Simulation summary

* CsK2Au3Br6 (C2/m): hybrid DFT (HSE06) theoretical lowest direct band-gap energy E_dir 4.516 eV
* Ba3Sb2O8 (R-3m), -1.2% biaxial strain in the (0001) plane: hybrid DFT (HSE06) theoretical lowest direct band-gap energy E_dir 4.768 eV, energy difference ΔE with respect to the unstrained lattice 1.620 meV per atom, average in-plane stress (tensile positive) -1.244 GPa
* Ag3SnF7 (Cm), at 8 GPa: DD-PBE0 theoretical lowest direct band-gap energy E_dir 3.773 eV
* CsNaY2Se4 (P-6m2): hybrid DFT (HSE06) theoretical lowest direct band-gap energy E_dir 3.441 eV, orientationally averaged effective hole mass (harmonic average) 0.557 m_e
* Sr2YAgSe4 (P2/m), at 2 GPa: DD-PBE0 theoretical lowest direct band-gap energy E_dir 2.250 eV
* AgGaTe2 (I-42d), +1.5% biaxial strain in the (110) plane: hybrid DFT (HSE06) theoretical lowest direct band-gap energy E_dir 1.141 eV, energy difference ΔE with respect to the unstrained lattice 3.370 meV per atom, average in-plane stress (tensile positive) 1.152 GPa [measured: unstrained AgGaTe2 (chalcopyrite, I-42d): band gap 1.32 eV (298 K, direct)]
* GeCu2O4 (Fddd), -1% biaxial strain in the (110) plane: hybrid DFT (HSE06) theoretical lowest direct band-gap energy E_dir 3.794 eV, maximum spin magnetic moment on a single atom 0.763 Bohr magnetons, energy difference ΔE with respect to the unstrained lattice 1.126 meV per atom, average in-plane stress (tensile positive) -1.657 GPa [measured: unstrained GeCu2O4 (I41/amd): ordered moment 0.89 μB (for Cu, 2 K, neutron powder diffraction)]
* Cs2AgRhCl6 (Fm-3m), on the lattice of Cs2KRhCl6: hybrid DFT (HSE06) theoretical lowest direct band-gap energy E_dir 2.304 eV
* Ga2NP (P3m1): CAM-B3LYP theoretical lowest direct band-gap energy E_dir 2.450 eV
* C54 RuAl2, +1% biaxial strain in the (100) plane, other dimensions held: DFT (r2SCAN) (remark: doubtful: the gap is so narrow that the bands may be crossed or inverted) theoretical lowest direct band-gap energy E_dir 1.292 eV
* orthorhombic LaYO3: evGW0@r2SCAN theoretical lowest direct band-gap energy E_dir 8.098 eV
* SrGeF6 (Fm-3m): hybrid DFT (HSE06) theoretical lowest direct band-gap energy E_dir 8.678 eV, G_VRH 20.77 GPa, VRH-averaged elastic modulus E 55.07 GPa, C11 135.8 GPa, C12 11.16 GPa, C44 7.76 GPa
* RbK2TlI4 (P2/m): hybrid DFT (HSE06) theoretical lowest direct band-gap energy E_dir 4.324 eV, G_VRH 5.67 GPa, VRH-averaged elastic modulus E 14.61 GPa, ν_H 0.288, longitudinal sound velocity v_l (polycrystalline) 2.216 km s⁻¹, transverse wave speed c_T in a polycrystalline solid 1.210 km s⁻¹
* PbCd4Te2Se3 (Cm): evGW@r2SCAN theoretical lowest direct band-gap energy E_dir 2.344 eV
* Sc2Hf2O7 (C2/m): DFT (LDA) theoretical lowest direct band-gap energy E_dir 4.504 eV
* Mg2C3 (C2/m), +3.6% uniaxial strain along [001], other dimensions held: hybrid DFT (HSE06) theoretical lowest direct band-gap energy E_dir 2.723 eV, energy difference ΔE with respect to the unstrained lattice 7.179 meV per atom, σ (uniaxial, tension positive) 5.779 GPa